First-principles data

With DFT-LDA, we obtain for ZrHfN2 (R-3m) a volume of 11 Å³ per atom.
Experiment gives Pd3V (I4/mmm) a volume of 14.34 Å³/atom (diffraction). Calculations on L12 Pd3V with MS1 yield a volume of 14 Å³ per atom.
With DFT-LDA, we obtain for Mo3SSe4Te (Cm, No. 8) (-1.2% biaxial strain in the (100) plane) a volume of 20 Å³ per atom.
With DFT (PBEsol), we obtain for Ca3Mg3Zn2 (P-62m, No. 189) a volume of 26 Å³ per atom.
With HSE06 hybrid DFT, we obtain for Hf4GaPb (I422) a volume of 21 Å³ per atom.
In experiments on AlO3Y (P63/mmc), the volume is 12.34 Å³/atom (diffraction). Calculations on AlO3Y (R-3c, No. 167) with r2SCAN meta-GGA yield a volume of 10 Å³ per atom.
Calculations on Cs2F6NaRh (Fm-3m, No. 225) (+4.5% biaxial strain in the (001) plane) with CHGNet 0.3.0 (machine-learned potential) yield a volume of 18 Å³ per atom.
With DFT-LDA, we obtain for AuCdCuGeTe4 (I-4, No. 82) a volume of 28 Å³ per atom.
With DFT (PBEsol), we obtain for AlInN2 (R3m, No. 160) (-1.6% biaxial strain in the (10-10) plane) a volume of 13 Å³ per atom.
With MACE-MPA-0 (machine-learned potential), we obtain for Ca2CuNiIn4 (Amm2) a volume of 22 Å³ per atom.
Calculations on AgAu5In2 (I4/mmm) with r2SCAN meta-GGA yield a volume of 18 Å³ per atom.
With r2SCAN meta-GGA, we obtain for Al2B2GaN5 (Imm2, No. 44) a volume of 9 Å³ per atom.
With r2SCAN meta-GGA, we obtain for AgAuInAlS2Se2 (C2) a volume of 24 Å³ per atom.
Experimentally, VF5 (Pnma) at ambient pressure has a volume of 14.16 Å³/atom (diffraction). With r²SCAN+D3(BJ), we obtain for VF5 (Cc) (at 2 GPa) (remark: doubtful: two programs disagree under rVV10) a volume of 12 Å³ per atom.
Calculations on CNbSnTa (P-3m1, No. 164) with DFT (PBEsol) yield a volume of 15 Å³ per atom.
With r2SCAN meta-GGA, we obtain for I4InK2Na (P2/m, No. 10) a volume of 42 Å³ per atom.